| formula | symmetry | method | atomic volume [Å^3/atom] | experiment |
|---|---|---|---|---|
| Mg$_{3}$Pt$_{4}$In$_{4}$ | Immm, orthorhombic | r²SCAN | 18.9 | - |
| YPdZn | Pnma | r²SCAN | 19.4 | - |
| C$_{12}$H$_{20}$ | P$\bar{1}$, triclinic | r²SCAN+rVV10 | 7.2 | volume 7.64 Å³/atom (150 K, diffraction) |
| Eu5Si3 | I4/mcm | r²SCAN | 28.2 | - |
| fluorite-type plutonium(II) hydride | - | r²SCAN | 12.6 | - |
| La$_{3}$Rh$_{2}$Ir$_{7}$ | R$\bar{3}$m, rhombohedral | r²SCAN | 18.4 | - |
| Rb$_{2}$ZnSnTe$_{4}$ | I$\bar{4}$2m, tetragonal | r²SCAN+rVV10 | 34.6 | - |
| KNaHfS$_{3}$ | C2/m, monoclinic | r²SCAN | 22.9 | - |
| La$_{6}$Ga$_{2}$ON | Fm$\bar{3}$m, cubic | r²SCAN+rVV10 | 25.2 | - |
| Ca$_{2}$PaS$_{4}$ | Pbam, orthorhombic | r²SCAN | 24.9 | - |
| Tl2PbNpI8 | P2/m | r²SCAN+U | 47.7 | - |
| AsSeI | P21/c | r²SCAN+rVV10 | 30.0 | volume 30.09 Å³/atom (diffraction) |
| K$_{2}$LiIn$_{3}$I$_{6}$ | C2/m, monoclinic | r²SCAN+rVV10 | 39.3 | - |
| CaBiFeO$_{5}$ | P2$_{1}$/c, monoclinic | r²SCAN+U | 15.3 | - |
| TmWO$_{4}$Br | P$\bar{1}$, triclinic | r²SCAN | 17.4 | - |
| NiMnTe$_{6}$ | R$\bar{3}$, rhombohedral | r²SCAN | 25.6 | - |
| SrScPt$_{2}$ | R$\bar{3}$m, rhombohedral | r²SCAN | 23.7 | - |
| Au$_{3}$ZnSb$_{2}$ | I4/mmm, tetragonal | r²SCAN | 21.9 | - |
| Ni$_{12}$Zn$_{3}$Al | P4/mmm, tetragonal | r²SCAN | 11.0 | - |
| GeSi64 | P-43m | r²SCAN | 20.0 | - |
| SrUSn$_{2}$S$_{6}$ | R3, rhombohedral | r²SCAN+rVV10 | 26.6 | - |
| Y2RhBi | P21/m | r²SCAN+rVV10 | 25.2 | - |
| YAlO$_{2}$S | P4mm, tetragonal | r²SCAN | 14.6 | - |
| Au4Al3 | I4/mmm | r²SCAN | 16.5 | - |